First-principles data

compound & symmetry & case & method & remark & result & lab value \\
\hline
HfAuCuAl & F-43m & in the HfIrCuAl lattice & GGA-PBEsol & - & calculated band-gap energy 0.0 eV & - \\
VFeCoGe & F-43m & - & PBEsol+SOC & - & net spin moment 0.5 Bohr magnetons per atom & VFeCoGe (alloy, Im-3m): saturation moment per atom = 0.4481 μB (100 K, magnetization isotherm to 3 T) \\
HfPbGe2O8 & C2/m & - & AM05 & - & V/N 11 A^3/atom & - \\
ordered Rb2Sr2As0.5P0.5Bi & I4mm & - & TM & - & calculated smallest valence-to-conduction band gap at the same k-point 0.887 eV & - \\
PtPd & P-6m2 & - & GGA-PBEsol & - & ρλ figure of merit for basal-plane transport 3.898 10⁻¹⁶ Ω m²; ρλ figure of merit for c-axis transport 8.357 10⁻¹⁶ Ω m² & - \\
TaWZr2C4 & Pmm2 & - & LAK & - & enthalpy of formation -0.1 eV/atom & - \\
La2SH4 & R-3m & - & GGA-PBEsol & - & c13 36.21 GPa; c33 137.0 GPa; c44 33.08 GPa; ν_VRH 0.255; speed of sound (longitudinal, polycrystalline) 5.146 km s⁻¹; polycrystalline transverse sound velocity 2.951 km s⁻¹ & - \\
MoCu3Al2 & P4/mmm & - & rSCAN & - & electronic DOS in a window of about ±0.2 eV centered on the Fermi energy 0.174 states/eV per atom & - \\
ordered Rb0.5K0.5CdCl2Br & I4/mmm & - & PET-MAD-S 1.6 (machine-learned potential) & - & bulk modulus B 33 GPa & - \\
TiGaSi & Cmcm & - & PBEsol+DMFT & - & largest persistent d-electron local moment in the paramagnet 0.127 μ_B; maximum equal-time d-shell moment 1.635 μ_B; effective mass enhancement 1.125 & - \\
TiNbCN & P4mm & - & HSE & - & V/N 10 A^3/atom & - \\
ScAu4In & Cmmm & - & r²SCAN & - & bulk resistivity at room temperature 16 uOhm cm & - \\
RbLiCaSe2 & I-4m2 & - & HSE & - & V/N 31 A^3/atom & - \\
RbBiS2 & R3m & - & LDA & - & calculated band-gap energy 1.2 eV & RbBiS2 (R-3m): band gap = 1.36 eV (300 K, thermal gap) \\
K2ZnO2 & I4/mmm & - & GGA-PBEsol & without LO-TO splitting & highest phonon wavenumber at q = 0 (without LO–TO splitting) 765 cm-1 & - \\
La2ScSn2 & Immm & - & r2SCAN+SOC & - & enthalpy of formation -0.8 eV/atom & - \\
Hf3SnO8 & P2 & - & r²SCAN & - & static dielectric constant κ 19 & Hf3SnO8 (alloy, Pbcn): static permittivity = 13 (dielectric measurement) \\
RbKCaH4 & I4mm & under +5.4% shear between [001] and [100] & HSE & - & calculated band-gap energy 4.3 eV & - \\
Ru2CuNi & P4mm & - & GGA-PBEsol & - & electronic DOS in a window of about ±0.2 eV centered on the Fermi energy 1.102 states/eV per atom; average Fermi velocity 3.436 10⁵ m/s; Hill shear modulus 128.7 GPa; Young's modulus (Voigt–Reuss–Hill average) 329.3 GPa; c11 462.9 GPa; c12 113.5 GPa & - \\
hcp Cd & P63/mmc & pressure: 3 GPa & GGA-PBEsol & - & ρλ figure of merit for basal-plane transport 12.67 10⁻¹⁶ Ω m²; ρλ figure of merit for c-axis transport 10.46 10⁻¹⁶ Ω m² & - \\
Cu2Ag5 & C2/m & in the Pt2Ag5 lattice & r²SCAN & - & lowest zone-center optical phonon frequency (negative if imaginary) 56.14 cm-1 & - \\
RbAu2PS4 & I222 & - & HSE & - & crystallographic density Dx 4.787 g/cc; average nearest-neighbor distance 2.321 Å; unit cell dimension a 6.122 Å; b 8.279 Å; c lattice constant 8.742 Å; average distance from the S site to its 2 nearest neighbors 2.197 Å & - \\
ordered WSe1.25Te0.75 & P3m1 & - & BEEF-vdW & - & V/N 24 A^3/atom & - \\
LaIrP & I41md & - & HSE & - & enthalpy of formation -1.3 eV/atom & - \\
TiPtAg & P4/nmm & - & PET-MAD-S 1.6 (machine-learned potential) & without LO-TO splitting & highest phonon wavenumber at q = 0 (without LO–TO splitting) 248 cm-1 & - \\
ordered Mg0.5Zn0.5Se0.75Te0.25 & C2 & - & MACE-MPA-0 (machine-learned potential) & - & lowest zone-center optical phonon frequency (negative if imaginary) 64.93 cm-1 & - \\
Fr2WOCl5 & I4mm & pressure: 4 GPa & r2SCAN+SOC & - & V/N 26 A^3/atom & - \\
AlBP2 & P3m1 & - & TM & - & calculated smallest valence-to-conduction band gap at the same k-point 1.433 eV & - \\
Ca6Pb2NF & Fm-3m & - & SevenNet-0 (machine-learned potential) & - & enthalpy of formation -1.2 eV/atom & - \\
ordered In0.5Al0.5P0.5As0.5 & R3m & - & GGA-PBEsol & - & lowest zone-center optical phonon frequency (negative if imaginary) 45.88 cm-1 & - \\
TiZrBi & I4/mmm & - & GGA-PBEsol & - & lowest zone-center optical phonon frequency (negative if imaginary) 58.82 cm-1 & - \\
Y2PtPd & Fm-3m & - & r²SCAN & - & bulk resistivity at room temperature 12 uOhm cm & - \\